DFT results

vdW-DF2 gives YAl2 (Fd-3m) a polycrystalline shear modulus G of 54.2 GPa, an orientation-averaged Young's modulus of 131 GPa, an isotropic transverse contraction ratio of 0.211, a second-order elastic constant C11 of 159 GPa, a second-order elastic constant C12 of 33.7 GPa and a second-order elastic constant C13 of 33.7 GPa. In experiments on it, the C11 is 171 GPa.

revPBE+D3 gives rock-salt EuS (remark: without LO-TO splitting) an ω_max(Γ) of 220 cm-1. When it is measured, the zone-centre TO phonon is 186.5 cm⁻¹ (cubic, 2 K, IR measurement).

r2SCAN+D4 gives LiF (Fm-3m) a volume of 7.9 A^3/atom. In the lab, it shows a volume of 8.17 Å³/atom (diffraction).

DD-RSH-CAM with spin-orbit coupling gives Rb(H2SeO3)(HSeO3) (No. 19) (at the r2SCAN geometry) a calculated direct band gap of 8.01 eV. When it is measured, the optical gap is 4.84 eV (single crystal, 293 K, optical absorption edge).